{"compound": "MgZnO₂", "space_group": "P4/nmm, No. 129", "system": "at 1.5 GPa", "method": "GGA-PBEsol", "mean atomic volume [Å3/atom]": 9.5}
{"compound": "SnSeS4", "space_group": "P2/m", "system": "at 4 GPa", "method": "optB88-vdW", "mean atomic volume [Å3/atom]": 20.7}
{"compound": "AlBiO₃", "space_group": "C2/m, No. 12", "method": "LDA", "mean atomic volume [Å3/atom]": 11.8}
{"compound": "IO2F", "space_group": "Cc", "system": "+1% biaxial strain in the (010) plane", "method": "rVV10", "mean atomic volume [Å3/atom]": 16.1}
{"compound": "ZrTiSi", "space_group": "P4/nmm, No. 129", "method": "r²SCAN", "mean atomic volume [Å3/atom]": 17.6}
{"compound": "In₂GaN₃", "space_group": "P3̄m1, No. 164", "system": "at 20 GPa", "method": "r²SCAN", "mean atomic volume [Å3/atom]": 10.7}
{"compound": "ZnHg₄SSeTe₃", "space_group": "Cm, No. 8", "method": "HSE", "mean atomic volume [Å3/atom]": 30.6}
{"compound": "Tl3ClBr2", "space_group": "Immm", "method": "BEEF-vdW", "mean atomic volume [Å3/atom]": 39.6}
{"compound": "ZrSi₄C₂Ge₃", "space_group": "Imm2, No. 44", "method": "HISS", "mean atomic volume [Å3/atom]": 16.8}
{"compound": "Hg₃STe₂", "space_group": "Cmc2₁, No. 36", "method": "r²SCAN", "mean atomic volume [Å3/atom]": 32.1}
{"compound": "CaWO3", "space_group": "R-3c", "method": "MACE-MPA-0 (machine-learned potential)", "mean atomic volume [Å3/atom]": 12.7}
{"compound": "Cs₂H₂FBr₃", "space_group": "Fmm2, No. 42", "method": "r²SCAN", "mean atomic volume [Å3/atom]": 32.4}
{"compound": "HfPtPdCu", "space_group": "I4̄m2, No. 119", "system": "+2.4% (001) biaxial strain", "method": "AM05", "mean atomic volume [Å3/atom]": 15.3}
{"compound": "In₅N₄As", "space_group": "I4̄m2, No. 119", "method": "r²SCAN", "mean atomic volume [Å3/atom]": 17.7}
{"compound": "RuSn₂", "space_group": "I4/mcm, No. 140", "system": "-2% (110) biaxial strain", "method": "GGA-PBEsol", "mean atomic volume [Å3/atom]": 18.7, "experimental value": "unstrained RuSn2 (I4/mcm): volume = 19.37 Å³/atom (diffraction)"}
{"compound": "InGa₂Al₃Sb₆", "space_group": "P3m1, No. 156", "system": "at 3 GPa", "method": "BEEF-vdW", "mean atomic volume [Å3/atom]": 29.8}